Simulation summary

Q: What does vdW-DF-cx give for hexagonal Pt2B (space group P63/mmc, no. 194)?
A: The lattice constant a is 2.911 angstrom and the c-axis length is 10.357 angstrom.

Task: estimate the revPBE result for half-Heusler SnIrMn.
Answer: lattice constant a 6.185 angstrom
In the lab, it shows a = 6.182 Å (diffraction).

Task: estimate the optB86b-vdW result for monoclinic Nb3Se5Cl7 (space group P21/m, no. 11).
Answer: lattice constant a 7.577 angstrom, lattice parameter b 12.646 angstrom, c-axis length 8.082 angstrom and lattice angle β 106.95 °

Q: What does MS2 give for scheelite WSrO4 (space group I41/a, no. 88)?
A: The lattice constant a is 5.425 angstrom and the c-axis length is 11.939 angstrom.
As measured, WSrO4 (I41/a) has a = 5.417, c = 11.951 Å (powder, diffraction).

Q: What does LAK give for cotunnite-type SrH2?
A: The lattice constant a is 6.405 angstrom, the lattice parameter b is 3.858 angstrom and the c-axis length is 7.379 angstrom.
Measurements on it find a = 6.361, b = 3.857, c = 7.303 Å (293 K, diffraction, on the paper's own axes).

Task: estimate the MS2 result for hcp Zn (space group P63/mmc, no. 194).
Answer: lattice constant a 2.582 angstrom and c-axis length 4.857 angstrom
Measurements on Zn (P63/mmc) find a = 2.67, c = 4.966 Å (hcp).

Q: What does HSE06 give for orthorhombic Ga2SrS4 (space group Fddd, no. 70)?
A: The lattice constant a is 12.261 angstrom, the lattice parameter b is 20.629 angstrom and the c-axis length is 21.141 angstrom.
Experimentally, it has a = 12.222, b = 20.501, c = 20.843 Å (orthorhombic layered, single crystal, 293 K, Fddd setting, single-crystal XRD, on the paper's own axes).

Q: What does vdW-DF3-opt2 give for orthorhombic Bi2I4O13 (space group P212121, no. 19)?
A: The lattice constant a is 5.652 angstrom, the lattice parameter b is 12.341 angstrom and the c-axis length is 16.870 angstrom.
As measured, Bi2I4O13 (P212121) has a = 5.683, b = 12.394, c = 16.849 Å (163 K, diffraction, on the paper's own axes).

Q: What does HSE06+D3 give for trigonal ZrLi2F6?
A: The lattice constant a is 4.921 angstrom and the c-axis length is 4.625 angstrom.
Measurements on it find a = 4.973, c = 4.658 Å (hexagonal).

Task: estimate the vdW-DF-cx result for chalcopyrite ZnGeP2 (space group I-42d).
Answer: lattice constant a 5.441 angstrom and c-axis length 10.725 angstrom
In the lab, ZnGeP2 (I-42d) shows a = 5.465, c = 10.771 Å (chalcopyrite).

Q: What does RPBE give for skutterudite Os4LaSb12?
A: The lattice constant a is 9.485 angstrom.
Measurements on it find a = 9.308 Å.

Q: What does revPBE+D3 give for Ag2In2GeSe6 (space group Cc)?
A: The lattice constant a is 12.609 angstrom, the lattice parameter b is 7.415 angstrom, the c-axis length is 12.588 angstrom and the lattice angle β is 110.33 °.
In experiments on it, a = 12.692, b = 7.492, c = 12.644 Å (on the paper's own axes).

Q: What does LDA give for rhombohedral AgAsSe2 (space group R-3m, no. 166)?
A: The lattice constant a is 3.840 angstrom and the c-axis length is 18.763 angstrom.
In experiments on it, a = 3.915, c = 20.376 Å (diffraction).

Task: estimate the vdW-DF2 result for Cu2CdSiS4 (space group Pmn21).
Answer: lattice constant a 7.872 angstrom, lattice parameter b 6.700 angstrom and c-axis length 6.473 angstrom
When Cu2CdSiS4 (Pmn21) is measured, a = 7.6, b = 6.48, c = 6.25 Å (diffraction, on the paper's own axes).

Q: What does LDA give for tetragonal Tl6SeI4 (space group P4/mnc, no. 128)?
A: The lattice constant a is 8.825 angstrom and the c-axis length is 9.432 angstrom.
In experiments on it, a = 9.18, c = 9.68 Å.

Task: estimate the r²SCAN0 result for alpha-ThC2.
Answer: lattice constant a 6.772 angstrom, lattice parameter b 4.187 angstrom, c-axis length 6.753 angstrom and lattice angle β 102.63 °
In experiments on it, a = 6.691, b = 4.231, c = 6.744 Å (monoclinic C2/c, powder, on the paper's own axes).